ordered Ba1.5Sr0.5Si (space group No. 26) by HSE06 => calculated direct gap Eg^dir 0.59 eV, calculated band-gap energy (incl. SOC) 0.60 eV
MnGaF5·2H2O (space group Imma) by r2SCAN+U shifted to the HSE06 gap => refractive index in the long-wavelength limit 1.45, ε∞ 2.09, refractive index n (λ = 589 nm) 1.46, long-wavelength birefringence 0.031, birefringence at 589 nm 0.031, Abbe number Vd 82
MgV3(P2O7)2 (space group P21/c) by r2SCAN+U shifted to the HSE06 gap => refractive index in the long-wavelength limit 1.74, ε∞ 3.02, refractive index n (λ = 589 nm) 1.76, long-wavelength birefringence 0.023, birefringence at 589 nm 0.027, Abbe number Vd 51
KEuP4O12 (space group No. 14) by r²SCAN => per-atom electron population of the occupied K(3p) states 6.0, VBM-referenced center of mass of the occupied K 3p partial DOS -11.08 eV, per-atom electron population of the occupied Eu(5d) states 1.1, VBM-referenced center of mass of the occupied Eu 5d partial DOS -3.51 eV, per-atom electron population of the occupied Eu(4f) states 6.1, VBM-referenced center of mass of the occupied Eu 4f partial DOS -0.72 eV
Au3Sb (space group No. 59) by r²SCAN => bare plasma frequency ωpl 6.09 eV, root-mean-square Fermi velocity 8.82 ×10⁵ m/s, λ × ρ0 12.4 ×10⁻¹⁶ Ω m², min. plasma freq. 5.44 eV, largest principal plasma frequency 6.96 eV, product of resistivity and electron mean free path along the most favourable axis 9.85 ×10⁻¹⁶ Ω m²
Ca2LaMg (space group No. 99) by r²SCAN => ⟨q_Bader⟩(Ca) 0.80 e, ⟨q_Bader⟩(La) -0.26 e, ⟨q_Bader⟩(Mg) -1.34 e
KLa5S8 (space group I-4) by r²SCAN => electron effective mass in the ab plane 0.80 mₑ, electron m* (∥ c) 1.3 mₑ
YMg2 (space group No. 227) by r²SCAN => ΔHf -0.11 eV/atom; vs observed: YMg2 (P63/mmc): formation enthalpy -42.61 kJ/mol (calorimetry)
La3MgAlSe7 (space group P63) by r2SCAN+rVV10 => VB1–VB2 splitting 0.00 eV
Y3Ir2Cu2Si4 (space group No. 71) by r²SCAN => worst-axis ρ0λ 17.2 ×10⁻¹⁶ Ω m²
Tl2ZrBr6 (space group No. 148) by r2SCAN+rVV10 => ΔHf -1.36 eV/atom
Ba3Sc2MoO9 (space group No. 164) by r²SCAN => VB1–VB2 splitting 0.01 eV